First-principles data

According to DFT (PBEsol), TiZnAl2 (I4/mmm) has a cell volume per atom of 15.5 Å³/atom.
According to DFT (PBEsol), tetragonal YTaGe (P4/nmm) has an electron-phonon resistivity at 300 K of 59.6 uOhm cm.
According to DFT (r2SCAN), Cs2ZnTiTe4 (I-42m) has a cell volume per atom of 37.9 Å³/atom.
According to SevenNet-0 (machine-learned potential), rhombohedral ordered HgSe₀.₈Te₀.₂ (R3m) (uniaxial strain ∥ [0001]: -1.2%) has a softest optical mode frequency at q = 0 (negative if unstable) of 13.38 cm^-1.
At the DFT (r2SCAN) level, SrAgO2 (P4/mmm) (+0.8% uniaxial strain along [001]) shows a cell volume per atom of 14.9 Å³/atom.
According to DFT (r2SCAN), orthorhombic TiRuPtCu (Pmmm) has a calculated energy gap of 0.00 eV.
At the hybrid DFT (HSE06) level, tetragonal Mg₂Os₂P (P4/mbm) shows a ΔHf of -0.24 eV/atom.
When CuCNS (Pbca) is measured, the volume is 16.53 Å³/atom (diffraction). According to DFT (PBEsol), 3R beta-CuCNS (R3m) has a cell volume per atom of 16.6 Å³/atom.
At the PET-OMat-S (machine-learned potential) level, tetragonal Au₄Cu (I4/mmm) shows a ΔHf of -0.03 eV/atom.
At the PET-MAD-S 1.6 (machine-learned potential) level, Zn4STe3 (I-42m) shows a bulk modulus of 52 GPa.
At the MACE-MPA-0 (machine-learned potential) level, monoclinic MgPb₂SnSe₄ (C2/m) (at 3 GPa) shows a softest optical mode frequency at q = 0 (negative if unstable) of 45.63 cm^-1.
As measured, CaC2N2S2 (C2/c) has a volume of 17.37 Å³/atom (diffraction). At the r²SCAN+SOC level, monoclinic CaC₂N₂S₂ (C2/c) shows a cell volume per atom of 17.3 Å³/atom.
At the optB88-vdW level, ScInAl2N4 (C2/m) (remark: doubtful) shows a directional harmonic mean hole mass ⟨1/mh*⟩⁻¹ of 0.539 m₀.
At the SCAN+rVV10 level, rock salt CsBr (Fm3̄m) shows an energy relative to the CsCl-type phase of 34.84 meV per atom.
According to hybrid DFT (HSE06), CdB2TiO6 (R-3) has a cell volume per atom of 10.1 Å³/atom.
According to DFT (LDA), tetragonal ordered In₀.₇₅Ga₀.₂₅P (P4̄m2) has a ΔHf of -0.25 eV/atom.